antifluorite dimagnesium carbide ((001) in-plane biaxial strain of +1.5%) was studied in HSE06 hybrid DFT, where its calculated energy gap equals 1.3 eV. CuInI4 (space group I-4) was studied in TPSSh, where its calculated energy gap equals 2.1 eV. Within HSE06+D3(BJ), SnPtMo2S8 (space group P-6m2, No. 187) is found to have a calculated energy gap of 0.0 eV. Ta5W (space group P4/mmm, No. 123) was studied in HSE12+SOC, where its calculated energy gap equals 0.0 eV. Within r2SCAN meta-GGA, CdZn5S3Se3 (space group P3m1, No. 156) is found to have a calculated energy gap of 1.7 eV. MgMo2O4 (space group Fd-3m) was studied in PBEsol+DMFT, where its calculated energy gap equals 0.0 eV. ZrSSe (space group R-3m, No. 166) (same cell size and shape as PtSSe) was studied in HSE06+D3(BJ), where its calculated energy gap equals 0.0 eV. When unstrained ZrSSe (alloy, P-3m1) is measured, the band gap is 1.32 eV (optical absorption). KMgCuS2 (space group P2/c, No. 13) was studied in HSE06 hybrid DFT, where its calculated energy gap equals 3.7 eV. Within HSEsol, Ag2CdGeTe4 (space group I-4, No. 82) is found to have a calculated energy gap of 0.7 eV. Within revPBE0, In7As2Sb5 (space group R3m, No. 160) (-1.5% uniaxial deformation along [11-20]) is found to have a calculated energy gap of 0.3 eV. Within HISS, Ti2V2N3 (space group C2/m, No. 12) is found to have a calculated energy gap of 0.0 eV. Within optB86b-vdW, IrAsTe (space group Pmn21, No. 31) is found to have a calculated energy gap of 0.0 eV. Within BEEF-vdW, zirconium ditelluride (space group R-3m, No. 166) (under biaxial strain of +1% in the (0001) plane, other dimensions fixed) is found to have a calculated energy gap of 0.0 eV. AlB2As3 (space group Imm2, No. 44) was studied in OFR2, where its calculated energy gap equals 0.7 eV. Within DFT-LDA, indium(I) selenide (space group P-3m1, No. 164) is found to have a calculated energy gap of 0.0 eV. Within r²SCAN-L, B2 IrAl is found to have a calculated energy gap of 0.0 eV.